Calculated properties

At the MACE-MPA-0 (machine-learned potential) level, Al3GaS6 (R3) shows a softest optical mode frequency at q = 0 (negative if unstable) of 98.97 cm^-1.
According to MACE-MPA-0 (machine-learned potential), rhombohedral SnSi$_{4}$Ge$_{5}$ (#160) has an E$_{form}$ of 0.06 eV per atom.
At the DFT-LDA level, orthorhombic FeNi$_{2}$ intermetallic (#63) (remark: doubtful: it includes the strain energy of another functional's geometry) shows an E$_{form}$ of -0.01 eV per atom.
In the lab, unstrained Ba2LaNbO6 (C2/m) shows a volume of 15.61 Å³/atom (300 K, diffraction). At the DFT (PBEsol) level, Ba2LaNbO6 (C2/m) (+1.5% biaxial strain in the (010) plane) shows a volume of 16.1 A^3/atom.
At the DFT-LDA level, 1T-tin(IV) selenide (#164) shows a softest optical mode frequency at q = 0 (negative if unstable) of 127.6 cm^-1.
At the DFT (PBEsol) level, Ti3Mn3InAs (Amm2) (remark: doubtful) shows a volume of 14.4 A^3/atom.
At the DFT (PBE) level, orthorhombic niobium tungsten vanadium oxide (NbWV$_{2}$O$_{8}$) (#47) shows a volume of 11.1 A^3/atom.
At the HSE06@PBE level, CaGa4O7 (C2/c) (-3% uniaxial strain along [001], other dimensions held) shows a calculated band gap of 4.21 eV.
According to r2SCAN+rVV10, trigonal Ga$_{4}$Se$_{3}$S (#156) (-3% isotropic strain within the (0001) plane) has a directional harmonic mean hole mass ⟨1/m$_{h}$*⟩⁻¹ of 0.401 m_0.
According to DFT (PBEsol), an ultrathin sheet of GeSb$_{2}$SeTe$_{3}$ (biaxial strain ε$_{∥}$ = -0.5%) has a strain energy of 0.419 meV/atom and an average in-plane stress (tensile positive) of -0.596 N/m.
According to PET-OMAD-S (machine-learned potential), Ga₄TeSeS₂ (Fmm2) (-1.5% uniaxial strain along [001]) has a strain energy of 0.318 meV/atom and a longitudinal stress in uniaxial tension (+) or compression (−) of -0.389 GPa.
At the revPBE level, tetragonal copper(II) oxide (#131) shows an electronic DOS in a window of about ±0.2 eV centered on the Fermi energy of 0.559 states/eV per atom and an average Fermi velocity of 2.949 10⁵ m/s.